DFT results

| compound | space group | system | expt. | method | remark | theoretical energy gap [eV] |
|---|---|---|---|---|---|---|
| ScInBr6 | Fm-3m | - | - | TASK | - | 1.9 |
| Na2MnSiSe4 | P-4 | -0.5% biaxial strain in the (100) plane | - | PBEsol+DMFT | - | 2.5 |
| Ag2Li2MoO4 | C2/m | fixed Na2Li2MoO4 cell | - | PBEsol+DMFT | - | 0.0 |
| CTe2 | P42/mnm | - | - | HSE06+D3(BJ) | - | 1.2 |
| InGeTe3 | R-3 | -4.5% biaxial strain in the (0001) plane | - | HSE06+D3 | - | 0.7 |
| C4H8N2O3 | P21 | external pressure of 3 GPa | C4H8N2O3 (P21) at ambient pressure: optical gap 4.95 eV (powder, 300 K, optical absorption onset) | HSE06+D3 | - | 6.0 |
| Sc5PSe4 | I4/m | +1.6% uniaxial strain along [100] | - | vdW-DF-cx | - | 0.0 |
| Cs2NaBi | P63/mmc | - | - | HSE06 | - | 0.5 |
| Ru4CuAl3 | R-3m | - | - | PBEsol | - | 0.0 |
| MgSnN2 | Cm | - | MgSnN2 (alloy, Fm-3m): band gap 2.3 eV | DD-r2SCANH | - | 1.8 |
| GdAuOSe | P4/nmm | - | - | HSE06 | - | 1.2 |
| Hf5C4O | R-3m | - | - | optB88-vdW | - | 0.0 |
| InNbP2O8 | C2/m | external pressure of 6 GPa | - | HSE06 | - | 1.8 |
| Na2PtS2 | Immm | - | - | r²SCAN | - | 0.9 |
| MgIrLi2 | I4/mmm | - | - | HSE06 | - | 0.0 |
| Ga4AlInN6 | Cmmm | +1.6% [001] uniaxial strain | - | GW (G0W0 from r2SCAN) | - | 1.4 |
| Cu4FeSi2S7 | C2 | - | - | HSE06 | not the ground state | 2.4 |
| Sc3Y2Ga2N7 | R3m | ε_biax = +1.2% in the (0001) plane | - | r²SCAN | - | 0.8 |
| VCoNiSi3 | R3m | +2.25% [1-100] uniaxial strain | - | HSE06 | - | 0.3 |
| Al2TaC2 | C2/m | Immm-type ordering | - | HSE12s | - | 0.0 |
| ordered Hf0.5Zr0.5PtPd2 | P4/mmm | ε_biax = +0.8% in the (110) plane | - | PBEsol | - | 0.0 |
| Rb2LaYO4 | P2/m | - | - | mBEEF | - | 3.9 |
| Ba2BiTaO6 | R-3 | at 4 GPa | Ba2BiTaO6 (R-3): band gap 3.2 eV (film, 40 nm, optical absorption) | GW (G0W0 from PBEsol) | - | 3.5 |
| epsilon-Bi2O3 | Pccn | +1% uniaxial strain along [100] | Bi2O3 (phase not stated): band gap 2.8 eV (n-type electrode) | WC | - | 2.3 |